First-principles data

Sn$_{3}$PbSe$_{2}$Te$_{2}$ (I4/mmm), ε$_{biax}$ = -3% in the (001) plane | DFT-LDA | cell parameter a: 5.914 Å | c: 12.23 Å | D$_{calc}$: 7.581 g/cm³ | ⟨d$_{NN}$⟩: 2.957 Å | minimum first-shell distance around Se: 2.957 Å | maximum first-shell Se–neighbour separation r$_{max}$: 3.058 Å
LAO (Imma), at 2 gigapascals | GGA-PBEsol | cell parameter a: 5.321 Å | b: 7.514 Å | c: 5.344 Å | D$_{calc}$: 6.649 g/cm³ | ⟨d$_{NN}$⟩: 2.004 Å | minimum first-shell distance around Al: 1.892 Å; vs lab value: LaAlO3 (perovskite, R-3c) at ambient pressure: density = 6.532 g/cm³ (from unit-cell volume)
HfSnTe2Se2, sheet | GGA-PBE | cell parameter a: 3.869 Å | b: 7.021 Å | ⟨d$_{NN}$⟩: 2.759 Å | vertical height h between the lowest and highest atoms: 3.425 Å
Pd$_{3}$IrPt$_{2}$Ge$_{3}$ (Pm), ε$_{biax}$ = +3% in the (010) plane | r²SCAN | cell parameter a: 6.545 Å | b: 3.561 Å | c: 6.549 Å | D$_{calc}$: 13.33 g/cm³ | ⟨d$_{NN}$⟩: 2.508 Å | minimum first-shell distance around Pd: 2.481 Å
CsBe2BO3F2 (R32) | GGA-PBEsol | cell parameter a: 4.466 Å | c: 21.18 Å | D$_{calc}$: 3.374 g/cm³ | ⟨d$_{NN}$⟩: 1.625 Å; vs lab value: a = 4.439, c = 21.125 Å (single crystal)
monoclinic Li$_{2}$MnO$_{3}$ | DFT-LDA | cell parameter a: 4.832 Å | b: 8.356 Å | c: 4.905 Å | D$_{calc}$: 4.154 g/cm³ | ⟨d$_{NN}$⟩: 1.914 Å | conventional unit-cell parameter β: 109.4 °; vs lab value: a = 4.937, b = 8.532, c = 5.03 Å (diffraction, on the paper's own axes), density = 3.9 g/cm³ (monoclinic)
Ta$_{4}$Nb$_{3}$C$_{7}$ (R3m), ε$_{biax}$ = -1% in the (0001) plane | GGA-PBEsol | cell parameter a: 3.112 Å | c: 54.29 Å | D$_{calc}$: 11.89 g/cm³ | ⟨d$_{NN}$⟩: 2.209 Å | minimum first-shell distance around Ta: 2.203 Å | maximum first-shell Ta–neighbour separation r$_{max}$: 2.215 Å
lutetium tantalate (P$\bar{4}$m2) | GGA-PBE | cell parameter a: 3.564 Å | c: 5.327 Å | D$_{calc}$: 10.30 g/cm³ | ⟨d$_{NN}$⟩: 2.077 Å | min. NN distance for Ta: 2.017 Å; vs lab value: LuTaO4 (phase not stated): density = 9.75 g/cm³
Nb$_{2}$Mo$_{2}$SSe$_{7}$ (P3m1), -1.6% uniaxial strain parallel to [1$\bar{1}$00] | PBE+D3(BJ) | cell parameter a: 3.297 Å | c: 25.08 Å | D$_{calc}$: 6.702 g/cm³ | ⟨d$_{NN}$⟩: 2.525 Å | minimum first-shell distance around Se: 2.523 Å | maximum first-shell Se–neighbour separation r$_{max}$: 2.591 Å
Sn$_{3}$GeSSe$_{7}$, nanosheet | GGA-PBEsol | cell parameter a: 3.725 Å | b: 12.88 Å | ⟨d$_{NN}$⟩: 2.609 Å | vertical height h between the lowest and highest atoms: 3.302 Å
MgZnNF (P-6m2), -2% biaxial strain in the (0001) plane | GGA-PBEsol | cell parameter a: 3.440 Å | c: 4.508 Å | D$_{calc}$: 4.410 g/cm³ | ⟨d$_{NN}$⟩: 1.986 Å | minimum first-shell distance around Zn: 1.986 Å | maximum first-shell Zn–neighbour separation r$_{max}$: 2.254 Å
BaCaSb$_{4}$ (Pm), ε$_{biax}$ = -1% in the (100) plane | GGA-PBEsol | cell parameter a: 4.790 Å | b: 4.275 Å | c: 9.175 Å | D$_{calc}$: 6.025 g/cm³ | ⟨d$_{NN}$⟩: 3.080 Å | minimum first-shell distance around Sb: 2.927 Å
β-tin monoselenide (Cmcm), ε$_{biax}$ = -0.8% in the (010) plane | rev-vdW-DF2 | cell parameter a: 4.230 Å | b: 11.78 Å | c: 4.239 Å | D$_{calc}$: 6.216 g/cm³ | ⟨d$_{NN}$⟩: 2.748 Å | minimum first-shell distance around Sn: 2.748 Å; vs lab value: unstrained SnSe (Pnma): density = 6.179 g/cm³
Be$_{7}$Dy$_{3}$Mn$_{2}$ (R$\bar{3}$m) | GGA-PBE | cell parameter a: 5.128 Å | c: 22.14 Å
lithium hexafluoroferrate(III) (R$\bar{3}$) | PBE+U | cell parameter a: 8.598 Å | c: 10.23 Å
protoenstatite (magnesium metasilicate), ε$_{biax}$ = -4.5% in the (010) plane | DFT-LDA | cell parameter a: 8.794 Å | b: 9.032 Å | c: 5.043 Å | D$_{calc}$: 3.329 g/cm³ | ⟨d$_{NN}$⟩: 1.682 Å | minimum first-shell distance around Mg: 1.985 Å; vs lab value: MgSiO3 (Pbcn): a = 9.349, b = 8.929, c = 5.361 Å (diffraction, on the paper's own axes); unstrained MgSiO3 (protoenstatite, Pbcn): density = 3.101 g/cm³ (X-ray density)